Computed values

Crystal	Symmetry	Case	expt.	Functional	Remark	Result
PtSnWS6	C2	-	-	GW (G₀W₀@PBEsol)	-	theoretical band gap 0.64 eV
AlB2	P6/mmm	(10-11) surface, 10.2 Å film	-	DFT (r2SCAN)	-	mean distance to the nearest neighbour 1.894 Å; distance between the film's outermost nuclei 8.437 Å; shortest distance between two atoms 1.701 Å
SrZn3	Pmmn	Mg substituting for Zn (site 1 of 2), 8.33% Mg	-	MS-B86bl	-	density of states within about 0.4 eV of the Fermi level 0.473 states/eV per atom
Fe4Co2PtNi9	Pmmm	-	-	PET-OMat-S (machine-learned potential)	-	bulk modulus 154 GPa
Ga8P5As3	P3m1	Ge substituting for Ga (site 2 of 8), 1 in 24	-	DFT-LDA	doubtful: it includes the strain energy of another functional's geometry	substitution energy 1.44 eV
Rb2NiH4	-	(100)-oriented film, thickness ≈ 9 Å, indices referred to the ordered cell, Cl substituted for the outermost H	-	DFT (PBEsol)	-	ionization energy 5.33 eV
ilmenite-type SnTiO3	R-3	-	band gap = 1.82 eV (powder, diffuse reflectance)	GW (G₀W₀@PBEsol)	-	theoretical band gap 2.53 eV
BaCuO4	P-1	-	-	hybrid DFT (HSE06)	-	lattice constant a 4.732 Å; lattice constant b 6.175 Å; lattice constant c 6.089 Å; density 5.074 g/cm³; mean distance to the nearest neighbour 1.760 Å; mean distance from Ba to its 6 nearest neighbours 2.720 Å
chalcopyrite CuAlS2	-	Te_{S}, 1 of 16 replaced	undoped CuAlS2 (chalcopyrite, I-42d): band gap = 3.49 eV (300 K, direct, electroreflectance)	HSE12s	-	theoretical widest gap near the Fermi level 2.822 eV; theoretical gap between filled and empty levels 2.822 eV
Cs2KCr3Te6	C2/m	-	-	hybrid DFT (HSE06)	-	largest spin moment on one atom 3.433 μB
L12 NbRu3	-	Li_{Nb}, 1 of 8 replaced	-	DFT (PBEsol)	-	density of states within about 0.4 eV of the Fermi level 1.128 states/eV per atom
PdGa3	Cmcm	(100) slab, 5.1 Å thick layer	-	hybrid DFT (HSE06)	doubtful	density of states within about 0.2 eV of the Fermi level 0.333 states/eV per atom
GeSbTe3	R3m	atomically thin sheet, 1L	-	hybrid DFT (HSE06)	doubtful: it includes the strain energy of another functional's geometry	formation energy -0.04 eV/atom
CuGa2AsSe2	I-4m2	Bi_{Se}, 1 of 10 replaced	-	AM05	doubtful: it includes the strain energy of another functional's geometry	substitution energy 1.82 eV
CsCl-type TiRu	-	-	-	DFT (r2SCAN)	-	density of states within about 0.2 eV of the Fermi level 0.232 states/eV per atom; mean Fermi velocity 6.952 10⁵ m/s
TiRuP	P-62m	(10-10) slab, 21.5 Å thick layer	-	DFT-LDA	-	density of states within about 0.2 eV of the Fermi level 0.778 states/eV per atom
ordered HfS1.5Se0.5	Pm	atomically thin sheet, number of layers: 4	-	HISS+SOC	doubtful	electron affinity 5.04 eV
HfRhPtIn	I-4m2	(100) surface, 6.3 Å film	-	DFT-LDA	-	work function 4.19 eV
ordered Ga0.625Al0.375As0.5Sb0.5	Cm	-	-	PET-OMat-S (machine-learned potential)	-	formation energy -0.24 eV/atom
HfZrSn	P4/nmm	(100) slab, 4.1 Å thick layer	-	DFT (r2SCAN)	-	theoretical band gap 0.00 eV
Sr2Zn3InAl4	P-4m2	Va_{Al}^{0} (site 2 of 3), supercell size: 30 atoms	-	r2SCAN+SOC	-	density of states within about 0.4 eV of the Fermi level 0.353 states/eV per atom
HgZn2Se2Te	P3m1	-	-	DFT (r2SCAN)	-	mean electron effective mass 0.05 m_e
ScRu2Ge2	I4/mmm	Va_{Ru}^{0}, supercell size: 25 atoms	-	hybrid DFT (HSE06)	-	density of states within about 0.4 eV of the Fermi level 0.409 states/eV per atom
Rb2KMnF6	I4/m	O_{F} (4-fold site), 1 of 18 replaced	-	DFT (PBEsol)	-	net spin moment of the cell 11 μB; largest spin moment on one atom 3.338 μB
RbTlCdSe2	C2/m	As_{Se} (3-fold site), 1 of 12 replaced	-	PET-OMat-S (machine-learned potential)	-	substitution energy 1.97 eV
RuBiAs	P2_1/c	(001) slab, 9.0 Å thick layer	-	DFT (r2SCAN)	-	surface energy 0.97 J/m2
Co2NiCu3Al6	Cm	Pd substituting for Cu (site 2 of 3), 1 in 9	-	DFT (PBEsol)	-	substitution energy -1.13 eV
CaMnRuGe2	I-4m2	Cd_{Ca}, 1 of 5 replaced	-	r2SCAN+rVV10	-	density of states within about 0.4 eV of the Fermi level 0.439 states/eV per atom; spin polarisation near the Fermi level -13.55 %; net spin moment of the cell 15.26 μB; largest spin moment on one atom 3.452 μB
Ir2Rh	P-3m1	-	-	OFR2	-	density of states within about 0.2 eV of the Fermi level 1.025 states/eV per atom; mean Fermi velocity 6.126 10⁵ m/s
ordered W0.5Mo0.5STe	Pm	-	-	r2SCAN+rVV10	-	theoretical band gap 0.65 eV
Tl2PtCl6	Fm-3m	Te_{Cl}, 1 of 24 replaced	-	DFT (r2SCAN)	-	net spin moment of the cell 1 μB; largest spin moment on one atom 0.449 μB
monoclinic Sc2O3	-	P_{O} (site 3 of 5), 1 of 27 replaced	-	hybrid DFT (HSE06)	-	lattice constant a 13.46 Å; lattice constant b 3.199 Å; lattice constant c 8.044 Å; change in volume per atom 2.984 %